First-principles data

With DFT-PBEsol, we obtain for PtPdMo [Cmme] (2:2 superlattice) a ΘD (elastic) of 382.2 K. Calculations on CoRhMo₂ [Pmmn] with SevenNet-0 (machine-learned potential) yield an incompressibility of 266 GPa. Calculations on Ga₂Al₂WCrTi₄ [P2/m] (2:2 superlattice) with DFT (r2SCAN) yield a calculated band-gap energy of 0.00 eV. Calculations on Pt10CdIn [Cmmm] (2 + 2 superlattice) with SevenNet-0 (machine-learned potential) yield a formation enthalpy of -0.14 eV/atom. Calculations on InNiPtY [P6₃mc] with vdW-DF3-opt1 yield an average DOS within approximately ±0.4 eV of the Fermi level of 0.597 states/eV per atom. With hybrid DFT (HSE06), we obtain for ordered Na₂Si₀.₅Ge₀.₅O₃ [Cm] (1:1 superlattice) a mass density of 2.976 g/cm³, an average nearest-neighbor distance ⟨dNN⟩ of 1.875 Å, an a of 6.169 Å, a lattice constant b of 10.71 Å, a lattice constant c of 4.878 Å and a β (conventional cell) of 90.10 degrees. With TASK, we obtain for ReSSe [F-43m] an electron band mass of 0.44 m_e. With DFT (r2SCAN), we obtain for ordered CaMgTa₀.₅Nb₀.₅N₃ [C2] (1:1 superlattice) a mh* (harmonic average over directions) of 0.602 m_e. With SevenNet-0 (machine-learned potential), we obtain for ZrTa3Sn2 [Fmm2] a cell volume per atom of 20.8 Å^3/atom. With hybrid DFT (HSE06), we obtain for In₂BiYO₆ [P-3m1] (1:1 superlattice) a calculated band-gap energy of 2.34 eV. Calculations on InAgSeS [R-3m] (2:2 superlattice) with DFT-PBEsol yield a mass density of 6.795 g/cm³, an average nearest-neighbor distance ⟨dNN⟩ of 2.714 Å, an a of 3.847 Å, a lattice constant c of 38.17 Å, an avg. distance from Se to its 6 NNs of 2.772 Å and an avg. distance from S to its 6 NNs of 2.693 Å. With PET-OMat-S (machine-learned potential), we obtain for L21 Fe₂MnSi a cell volume per atom of 10.9 Å^3/atom. Experiment gives it a volume of 10.92 Å³/atom (diffraction). With PET-MAD-S 1.6 (machine-learned potential), we obtain for BiGaInAs [Pmm2] (1:1 superlattice) a cell volume per atom of 30.1 Å^3/atom. Calculations on PtTeS [P3m1] with r²SCAN+D3(BJ) yield a formation enthalpy of -0.42 eV/atom. Calculations on CuAg [R-3m] with EAM (force field) yield a G_Hill of 34.32 GPa, a VRH-averaged elastic modulus E of 93.60 GPa, an elastic stiffness constant C11 of 175.0 GPa, an elastic stiffness constant C12 of 88.96 GPa, an elastic stiffness constant C13 of 80.75 GPa and an elastic stiffness constant C33 of 179.3 GPa. With PBEsol+SOC, we obtain for a two-dimensional crystal of PbAt₂ (180°-twisted bilayer, At-on-At stacking) an ionization potential (IP) of 5.13 eV. Calculations on AlVO4 [Fd-3m] with hybrid DFT (HSE06) yield a calculated band-gap energy of 4.47 eV. With rev-vdW-DF2, we obtain for A15 PtV₃ [Pm-3n] (remark: doubtful: it includes the strain energy of another functional's geometry) a formation enthalpy of -0.45 eV/atom. With DFT-PBEsol, we obtain for Sc4AuCu2Cd [R-3m] a cell volume per atom of 18.4 Å^3/atom. Calculations on Pd₃Nb [Pmmn] with SOGGA yield a formation enthalpy of -0.47 eV/atom. Calculations on manganese(II) telluride [Fm-3m] with PBEsol+DMFT (remark: not the ground state) yield a long-time d-shell moment in the paramagnet (maximum over sites) of 3.994 Bohr magnetons and a max. instantaneous d moment of 4.071 Bohr magnetons. Calculations on LaPt2Ga2 [P4/nmm] with DFT (r2SCAN) yield an a of 4.356 Å, a lattice constant c of 10.28 Å, a mass density of 11.38 g/cm³, an average nearest-neighbor distance ⟨dNN⟩ of 2.676 Å and an avg. distance from La to its 16 NNs of 3.346 Å. With hybrid DFT (HSE06), we obtain for Pd₈Co₂PtFe [Pm] an average DOS within approximately ±0.4 eV of the Fermi level of 0.430 states/eV per atom, a spin polarisation near the Fermi level of -35.90 % and a max. atomic spin moment ms of 3.603 Bohr magnetons. Calculations on ordered Cd₀.₅Hg₀.₅CN₂ [R-3m] (2:2 superlattice) with DFT (r2SCAN) yield a cell volume per atom of 13.6 Å^3/atom.